First-principles data

Ta3MnFe8 (P3m1), (01-13) surface
functional: DFT-r2SCAN
specific surface energy: 2.8 J/m2

Li2CdGeS4 (Pmn21)
functional: DFT-r2SCAN
K$_0$: 42 GPa

Ag$_3$BiSe$_4$ (P2/c)
functional: r2SCAN+rVV10
magnetic moment per atom: 0.0 μB/atom

Sr$_5$Ga$_6$O$_{14}$ (P2$_1$/c)
functional: DFT-r2SCAN
equilibrium crystal shape (ECS) elongation: 1.09
Wulff shape flatness: 1.056
relative area of the most exposed facet family in the Wulff construction: 25 %
⟨γ⟩_Wulff: 1.04 J/m2
energy of formation of a 5 nm nanocrystal: -2.441 eV per atom
sphericity Ψ of the equilibrium particle shape: 0.95

Ba$_8$Sr$_7$RuO$_2$(O$_2$)$_{15}$ (P1)
functional: DFT-r2SCAN
modulus of elasticity in shear: 27 GPa
modulus of elasticity: 71 GPa

AgS$_2$ (P2$_1$/c)
functional: r2SCAN+rVV10
density: 4.31 g/cm3
energy relative to competing phases: 146 meV atom⁻¹
cohesion energy: 3.05 eV per atom

Cd$_2$SiS$_4$ (I$\bar{4}$)
functional: a hybrid's calculation of manganese's light (HSE06 ΔSCF on r2SCAN+U's structure, scaled to measurement)
Mn²⁺ emission energy: 2.033 eV

NbSn (Pnma), (101) surface plane
functional: DFT-r2SCAN
work function Φ: 4.5 eV

Tm$_3$Mg$_2$Al (P4/mmm)
functional: DFT-r2SCAN
K$_0$: 54 GPa

FeCoNi$_3$ (P4/mmm)
functional: DFT-r2SCAN
K$_0$: 212 GPa

Nb$_5$Ga$_2$Sb (I4/mcm), (112) surface plane
functional: DFT-r2SCAN
specific surface energy: 2.1 J/m2

Ca$_2$YW$_2$O$_8$(AsO$_4$) (I4$_1$/a)
functional: r2SCAN+rVV10
ΔH$_f$: -2.8 eV per atom

Sc$_4$GeSe$_3$ (P2/c)
functional: DFT-r2SCAN
magnetic moment per atom: 0.0 μB/atom

BaPb$_2$O$_2$Te (P2$_1$/m), (101) surface plane
functional: r2SCAN+rVV10
specific surface energy: 0.4 J/m2

Hf$_3$N (R$\bar{3}$c)
functional: DFT-r2SCAN
ΔH$_f$: -1.0 eV per atom

BaHf$_4$N$_6$ (P2$_1$/m), (001) surface plane
functional: DFT-r2SCAN
VBM depth below vacuum: 1.3 eV